Task: estimate the GW (G0W0@PBE) result for BaCa₂S₃ (barium calcium sulfide) [P-3m1, #164].
Answer: theoretical VBM–CBM gap 3.44 eV

Q: What does GGA-PBEsol give for KCu₄Se₃ (potassium copper selenide) [P4/mmm, #123] (with the lattice vectors of KCu₄S₃)?
A: The theoretical VBM–CBM gap is 0.00 eV.
As measured, unstrained KCu4Se3 (P4/mmm) has a band gap of 0 eV (metallic, no gap).

Task: estimate the revTPSS result for SrCu2Sb2 [P4/nmm] (+1% biaxial strain in the (001) plane, other dimensions held).
Answer: theoretical VBM–CBM gap 0.00 eV
Experiment gives unstrained SrCu2Sb2 (P4/nmm) a band gap of 0 eV (a metal, no gap).

Q: What does GGA-PBEsol give for Ge₂Ga₂Se₅ [P-3m1, #164]?
A: The theoretical VBM–CBM gap is 0.00 eV.

Task: estimate the LDA result for CuFeSe₂ (copper iron selenide) [P3m1, #156] (-0.75% (0001) biaxial strain).
Answer: theoretical VBM–CBM gap 0.00 eV

Q: What does HSE06@PBE give for ordered ZnSn₀.₅Ge₀.₅O₃ [R3, #146]?
A: The theoretical VBM–CBM gap is 3.25 eV.

Q: What does rSCAN give for YInGa₂O₆ (yttrium indium gallium oxide) [P-3m1, #164]?
A: The theoretical VBM–CBM gap is 2.48 eV.

Task: estimate the PBE0@PBE result for Al₅GaAs₆ (aluminum gallium arsenide) [P31m, #157].
Answer: theoretical VBM–CBM gap 2.67 eV

Task: estimate the PW91 result for Ge₃Si₂C [I-4m2, #119].
Answer: theoretical VBM–CBM gap 0.00 eV

Q: What does RPBE give for Ba₃Ti₂SnO₉ (barium titanium tin oxide) [Cmm2, #35]?
A: The theoretical VBM–CBM gap is 2.06 eV.

Q: What does r²SCAN give for Hf₅NbC₃N₃ [P3m1, #156] (with the lattice vectors of Ti₅NbC₃N₃)?
A: The theoretical VBM–CBM gap is 0.00 eV.

Task: estimate the HSE06@PBE result for ordered Sn₀.₅Ge₀.₅Si₂N₄ [Pm, #6] (+1.5% (001) biaxial strain).
Answer: theoretical VBM–CBM gap 3.92 eV

Task: estimate the SCAN result for ordered In₀.₅Ga₀.₅Sb [P3m1, #156].
Answer: theoretical VBM–CBM gap 0.00 eV
When In0.5Ga0.5Sb (alloy, F-43m) is measured, the band gap is 0.43 eV.

Task: estimate the GGA-PBEsol result for C15 CaPd2 [Fd-3m].
Answer: theoretical VBM–CBM gap 0.00 eV

Q: What does r²SCAN give for L10 FePd (at 7.5 GPa)?
A: The theoretical VBM–CBM gap is 0.00 eV.

Q: What does LDA give for a 2D slab of ordered SnTe₀.₅S₀.₅Se (biaxially strained in plane by +0.75%)?
A: The theoretical VBM–CBM gap is 0.00 eV.

Task: estimate the GW (G0W0@PBE) result for SnSi4C5 [P3m1] (+1.6% biaxial strain in the (0001) plane, other dimensions held).
Answer: theoretical VBM–CBM gap 1.44 eV

Task: estimate the HSE06@PBE result for ordered Sn₀.₇₅Ge₀.₂₅Te [R3m, #160].
Answer: theoretical VBM–CBM gap 0.19 eV

Q: What does SCAN give for ScInN2 [Pmm2] (+0.75% biaxial strain in the (001) plane)?
A: The theoretical VBM–CBM gap is 1.81 eV.

Task: estimate the GGA-PBE result for anti-Ruddlesden-Popper Ba4Sb2O [I4/mmm].
Answer: theoretical VBM–CBM gap 0.64 eV

Task: estimate the GGA-PBEsol result for ZnS (zinc sulfide) [P6₃mc, #186] (+1.6% (0001) biaxial strain, out-of-plane dimension fixed).
Answer: theoretical VBM–CBM gap 1.91 eV
In experiments on unstrained ZnS (β, F-43m), the band gap is 3.6 eV (0 K).

Q: What does GGA-PBEsol give for 2H-WS₂ [P6₃/mmc, #194]?
A: The theoretical VBM–CBM gap is 0.96 eV.
Experimentally, it has a band gap of 1.35 eV (indirect, bulk).

Task: estimate the revPBE result for a 2D slab of Bi₂Te₂Se.
Answer: theoretical VBM–CBM gap 1.23 eV

Task: estimate the GGA-PBEsol result for ordered NiGe₀.₅Si₀.₅ [Pmm2, #25] (uniaxial [100] strain of +3%).
Answer: theoretical VBM–CBM gap 0.00 eV